| compound | space group | observed | theory | E$_{form}$ [eV/atom] |
|---|---|---|---|---|
| tetragonal ordered InSb$_{0.25}$P$_{0.75}$ | I$\bar{4}$2m, No. 121 | - | r2SCAN+rVV10 | -0.28 |
| tetragonal ZnGa$_{2}$SnAs$_{4}$ | I$\bar{4}$2m, No. 121 | - | r2SCAN meta-GGA | -0.35 |
| Pb2Sn5O14 | P42/mnm | - | r2SCAN meta-GGA | -1.59 |
| monoclinic BeSiAsP | Cc, No. 9 | - | r2SCAN meta-GGA | -0.37 |
| Sc2TeI4 | C2/m | - | r2SCAN+rVV10 | -1.39 |
| Ga15Al16Ge2As31 | R3m | - | r2SCANh | -0.53 |
| Mg2SeS | Pmmn | - | SCAN | -1.51 |
| orthorhombic CaCu$_{3}$Al$_{2}$ | Pnma, No. 62 | - | r2SCAN meta-GGA | -0.28 |
| monoclinic La$_{2}$CuScO$_{6}$ | P2$_{1}$/c, No. 14 | - | r2SCAN meta-GGA | -3.00 |
| orthorhombic Pb$_{26}$BeS$_{27}$ | Imm2, No. 44 | - | r2SCAN+rVV10 | -0.66 |
| trigonal Li$_{12}$Ag$_{36}$Po$_{5}$Te$_{2}$ | P$\bar{3}$, No. 147 | - | r2SCAN meta-GGA | -0.33 |
| cubic ZnS | - | formation enthalpy -205.98 kJ/mol (298 K, more stable of two crystalline forms) | r2SCAN meta-GGA | -0.98 |
| Tl2Zr2O7 | Fd-3m | - | r2SCAN meta-GGA | -2.20 |
| Zr2In2Si3Te | Pmmm | - | r2SCAN+rVV10 | -0.58 |
| Aurivillius-phase CaBi$_{2}$Ta$_{2}$O$_{9}$ | Cmc2$_{1}$, No. 36 | - | r2SCAN meta-GGA | -2.61 |
| MgIn10Se10S6 | C2/m | - | r2SCAN+rVV10 | -0.75 |
| tetragonal VNi | I4$_{1}$/amd, No. 141 | - | r2SCAN meta-GGA | -0.11 |
| monoclinic BPH | Cm, No. 8 | - | HSEsol | -0.31 |
| rhombohedral La$_{2}$FeIr$_{3}$ | R$\bar{3}$m, No. 166 | - | r2SCAN meta-GGA | -0.64 |
| AlB2-type CrB$_{2}$ | - | formation enthalpy -119.4 kJ/mol (298 K, solute-solvent drop calorimetry) | r2SCAN meta-GGA | -0.35 |
| LiZnVO4 (lithium zinc vanadate) | R3, #146 | - | r2SCAN meta-GGA | -2.33 |
| cubic Cs$_{3}$Ga$_{6}$Ge$_{7}$As$_{4}$ | F$\bar{4}$3m, No. 216 | - | r2SCAN+rVV10 | -0.28 |
| orthorhombic KB$_{4}$CN$_{3}$ | Pmm2, No. 25 | - | r2SCAN meta-GGA | -1.02 |
| HfCu6Zn2Al2Si2 | Immm | - | r2SCAN meta-GGA | -0.17 |
| NiPd4Pt8Al | P4/mbm | - | r2SCAN meta-GGA | -0.24 |
| Ru4B3 | P63mc | - | r2SCAN meta-GGA | -0.27 |
| hexagonal KPd$_{2}$Ge | P6$_{3}$/mmc, No. 194 | - | r2SCAN meta-GGA | -0.36 |
| orthorhombic FeAuB | Cmcm, No. 63 | - | r2SCAN meta-GGA | -0.04 |
| tetragonal Ni$_{11}$Ru$_{11}$Al$_{20}$Te$_{2}$ | P$\bar{4}$m2, No. 115 | - | r2SCAN meta-GGA | -0.60 |
| orthorhombic TiTaNbC$_{3}$ | Imm2, No. 44 | - | r2SCAN meta-GGA | -0.81 |
| cubic Ti$_{3}$VC$_{3}$N | Pm$\bar{3}$m, No. 221 | - | r2SCAN meta-GGA | -1.14 |
| LaAcN2 | R-3m, No. 166 | - | r2SCAN+rVV10 | -1.46 |